With DFT-PBEsol, we obtain for tetragonal Mg2YPt2 intermetallic (space group I4/mmm) a bulk modulus of 99 GPa.
Calculations on Ge8SiC (space group Imm2) with DFT-PBEsol yield a bulk modulus of 81 GPa.
With DFT-PBEsol, we obtain for IrCu (space group P4/nmm) a bulk modulus of 245 GPa.
With PET-MAD-S 1.6 (machine-learned potential), we obtain for tetragonal YScAuAg intermetallic (space group P4mm) a bulk modulus of 80 GPa.
Calculations on tetragonal Ti4Ag3Hg intermetallic (space group I4/mmm) with DFT-PBEsol yield a bulk modulus of 128 GPa.
With DFT-PBEsol, we obtain for hexagonal yttrium indium gallium oxide YIn2GaO6 (space group P-6m2) a bulk modulus of 156 GPa.
With PET-OMAD-S (machine-learned potential), we obtain for monoclinic Ba3Sr3S2Se4 (space group C2) a bulk modulus of 43 GPa.
With DFT-PBEsol, we obtain for orthorhombic strontium manganese rhodium arsenide SrMnRhAs2 (space group F222) a bulk modulus of 75 GPa.
With DFT-PBEsol, we obtain for cubic tantalum iridium silicide TaIrSi (space group F-43m) a bulk modulus of 229 GPa.
With DFT-PBEsol, we obtain for trigonal GaAl2N2P (space group P3m1) a bulk modulus of 128 GPa.
Calculations on hexagonal BaCuIn intermetallic (space group P-6m2) with DFT-PBEsol yield a bulk modulus of 38 GPa.
With MACE-MPA-0 (machine-learned potential), we obtain for monoclinic tin silicide SnSi5 (space group C2/m) a bulk modulus of 82 GPa.
Calculations on tetragonal lutetium tungsten oxide Lu2WO6 (space group I-42m) with PET-MAD-S 1.6 (machine-learned potential) yield a bulk modulus of 138 GPa.
With DFT-PBEsol, we obtain for orthorhombic hafnium vanadium titanium nitride HfVTi2N4 (space group Cmmm) a bulk modulus of 297 GPa.
Experimentally, FeAsS (P21/c) has a bulk modulus of 123 GPa (powder, synchrotron X-ray diffraction in a diamond anvil cell to 28.2 GPa). Calculations on FeAsS (space group P21/c) (at 3 GPa) with DFT-PBEsol yield a bulk modulus of 179 GPa.
Calculations on Mg2LaAs2 (space group P-3m1) with PET-OMat-S (machine-learned potential) yield a bulk modulus of 63 GPa.
With DFT-PBEsol, we obtain for In2SbSe (space group P4/mmm) a bulk modulus of 59 GPa.
Calculations on trigonal NbWSSe3 (space group P3m1) with HSE06+D3(BJ) yield a bulk modulus of 67 GPa.
Calculations on tetragonal LiSc2AuO2Te2 (space group P-4m2) with MACE-MPA-0 (machine-learned potential) yield a bulk modulus of 67 GPa.
With PET-OMat-S (machine-learned potential), we obtain for WNbAl10 (space group P312) a bulk modulus of 110 GPa.
Calculations on hexagonal YNiGa intermetallic (space group P63/mmc) with PET-OMat-S (machine-learned potential) yield a bulk modulus of 88 GPa.
With PET-OMAD-S (machine-learned potential), we obtain for CsCl-type ScPt a bulk modulus of 137 GPa.
Calculations on rhombohedral Pb6HgSTe6 (space group R3m) with GFN1-xTB (tight binding) yield a bulk modulus of 94 GPa.
Calculations on orthorhombic titanium niobium tantalum carbide TiNb2TaC4 (space group Pmmm) with PET-MAD-S 1.6 (machine-learned potential) yield a bulk modulus of 241 GPa.